Calculated properties

| formula | space group | case | method | remark | calculated smallest direct gap [eV] | observed |
|---|---|---|---|---|---|---|
| hexagonal barium calcium arsenide (BaCaAs2) | P-6m2, no. 187 | (11-20) surface plane, 9.4 Å film | HSE06 hybrid DFT | - | 0.595 | - |
| orthorhombic MgCd2STe2 (010) surface | Imm2, no. 44 | 13.2 Å film | HISS | - | 2.596 | - |
| tetragonal FrNa2SbS4 (100) surface | I-42m, no. 121 | 11.0 Å film | HSE06 hybrid DFT | - | 3.345 | - |
| hexagonal zirconium selenide (ZrSe2) | P-6m2, no. 187 | two-dimensional structure, 2 layers | r²SCAN+D3(BJ) | - | 1.305 | bulk ZrSe2 (P-3m1): smallest direct gap 1.61 eV |
| tetragonal indium gallium aluminum telluride (In2GaAlTe4) | I-42m, no. 121 | (100) surface plane, 12.4 Å film | HSE06 hybrid DFT | - | 0.652 | - |
| Bi2OSF2 | Pmc21 | (110) surface, 6.9 Å film | DFT-LDA | - | 2.382 | - |
| CaGeSeO6 | P312 | (11-20) surface, 9.8 Å film | HISS+SOC | - | 5.106 | - |
| hexagonal CaZnOS (11-20) surface | P6_3mc, no. 186 | 7.5 Å film | HSE06 hybrid DFT | - | 3.994 | bulk CaZnOS (P63mc): band gap 4.27 eV (powder, diffuse reflectance) |
| monoclinic InSb3STe5 | Cm, no. 8 | - | rVV10 | doubtful: the gap is so narrow that the bands may be crossed or inverted | 0.412 | - |
| wolframite-type ScNbO4 (110) surface | - | 11.0 Å film | HSE06 hybrid DFT | - | 4.485 | ScNbO4 (P2/c): optical gap 4.8 eV (from a fit with excitons, not a Tauc plot, at room temperature, by diffuse reflectance, on a powder) |
| rhombohedral In3Ga2As4Sb (11-20) surface | R3m, no. 160 | 6.4 Å film | HISS | - | 1.216 | - |
| Mg2BrI3 | Pm | sheet, 1 layer | r²SCAN+rVV10 | - | 4.323 | - |